crystal, space group, case, theory, remark, result, experiment
Cd1 O6 Re1 Sr2, No. 225, -, LDA+U, -, maximum local spin moment 0.391 Bohr magnetons, -
orthorhombic perovskite SrMoO3, No. 74, "(001) biaxial strain, ε = -0.8%", r2SCAN, -, (001) out-of-plane strain 0.760 %, -
W4Ru5Ag, C2/m, -, PBEsol, -, incompressibility 300 GPa, -
In4 P3 Sb1 Sn4, No. 215, -, AM05, -, calculated energy band gap 0.00 eV, -
BeMn4Se3Te2, Imm2, -, PBEsol, not the ground state, electronic density of states near the Fermi level (within about 0.2 eV) 0.425 states/eV per atom; spin polarisation near the Fermi level -50.80 %; maximum local spin moment 4.290 Bohr magnetons, -
ε-Co, No. 213, "(001) biaxial strain, ε = -2.4%", HSE06, -, electronic density of states near the Fermi level (within about 0.4 eV) 0.312 states/eV per atom; spin polarisation near the Fermi level -38.85 %; maximum local spin moment 2.041 Bohr magnetons, "unstrained Co (phase not stated): ordered moment = 1.71 μB (for Co, net of 3d and 4s parts, neutron diffraction)"
C1 Cr3 P1, No. 63, ferromagnetic, r2SCAN, doubtful: it relaxed to a cell whose proportions differ from the given one's by over 8%, total magnetic moment per atom 1.01 Bohr magnetons per atom, -
N1 O3 Sr2 Ta1, No. 71, "(001) biaxial strain, ε = +1.5%", r2SCAN, -, E_strained − E_unstrained 6.194 meV per atom; mean in-plane stress σ∥ (positive = tensile) 4.552 GPa, -
Bi2 Mn1 Sr1, No. 119, pressurized to 3 GPa, HSE06, -, mean atomic volume 28.6 Å^3/atom, Bi2 Mn1 Sr1 (I4/mmm) at ambient pressure: volume = 30.32 Å³/atom (diffraction)
Cu2 Sc1 Si2 Ti1, No. 11, -, PET-OMAD-S (machine-learned potential), -, Voigt–Reuss–Hill shear modulus 67.39 GPa; Hill-averaged Young's modulus 171.7 GPa; ν_VRH 0.274; polycrystalline longitudinal elastic wave velocity vl 6.361 km s⁻¹; transverse elastic wave velocity in the polycrystal 3.550 km s⁻¹; elastic Debye temperature θD 484.9 K, -
Ga2 Mn1 Pd1, No. 123, -, PBEsol, not the ground state, Ku 1.533 MJ/m³; orbital magnetic moment of the most magnetic element 0.019 Bohr magnetons; ν_VRH 0.329; polycrystalline longitudinal elastic wave velocity vl 5.055 km s⁻¹; transverse elastic wave velocity in the polycrystal 2.553 km s⁻¹; elastic Debye temperature θD 358.2 K, -
C20H12F2N4O4, No. 15, "(100) biaxial strain, ε = +1%", HSE06+D3(BJ), doubtful, average electron effective mass 9.07 m0, -
Ag1 Cr1 P2 S6, No. 13, -2.4% axial strain in the [001] direction, HSE06, not the ground state, maximum local spin moment 2.867 Bohr magnetons, -
Ga1 In3 Te4, No. 47, -0.8% axial strain in the [010] direction, r2SCAN, -, a-axis length 4.371 Å; b-axis lattice constant 6.093 Å; lattice parameter c 8.724 Å; mass density 6.607 g/cm3; nearest-neighbor distance averaged over all atoms 3.047 Å; shortest bond length from Te to its first coordination sphere 3.047 Å, -
SnPt2S2Se4, P3m1, -, r2SCAN+rVV10, -, electronic density of states near the Fermi level (within about 0.2 eV) 0.095 states/eV per atom, -
In1 Sb1 Sn1, No. 107, lattice fixed to that of InSnBi, SCAN+rVV10, doubtful: it relaxed to a cell whose proportions differ from the given one's by over 8%, electronic density of states near the Fermi level (within about 0.2 eV) 0.526 states/eV per atom; mean magnitude of the group velocity on the Fermi surface 9.913 10⁵ m/s, -
Al5 Cu1 Rh4, No. 123, "(001) biaxial strain, ε = +1.2%", SOGGA11, -, calculated energy band gap 0.00 eV, -
Ir3 Nb1, No. 221, -, PBEsol, -, electronic density of states near the Fermi level (within about 0.2 eV) 0.394 states/eV per atom; mean magnitude of the group velocity on the Fermi surface 6.090 10⁵ m/s; Voigt–Reuss–Hill shear modulus 221.8 GPa; Hill-averaged Young's modulus 549.2 GPa; elastic stiffness c11 569.5 GPa; elastic stiffness c12 238.7 GPa, -
Er1 I1 Se1, No. 59, -, r2SCAN+D3(BJ), not the ground state, total magnetic moment per atom 1.00 Bohr magnetons per atom, -
Br2 I4 Rb2 Ta1, No. 139, -, HSE06, "doubtful: a missing or small moment may come from starting with too little spin, or none", calculated energy band gap 0.00 eV, -
Au4 Ca1 In2 Sn1, No. 166, -, optB88-vdW, -, electronic density of states near the Fermi level (within about 0.2 eV) 0.353 states/eV per atom, -
Ba1 O5 Sr1 Y2, No. 2, "(001) biaxial strain, ε = -0.75%", optB88-vdW, -, calculated direct band gap 3.217 eV, -
Cd2 Hg2 S3 Se1, No. 6, "(010) biaxial strain, ε = -2.25%", LDA, -, E_strained − E_unstrained 5.511 meV per atom; mean in-plane stress σ∥ (positive = tensile) -1.485 GPa, -
Co2 Pd1 Pt1, No. 47, -, PET-OMat-S (machine-learned potential), -, incompressibility 149 GPa, -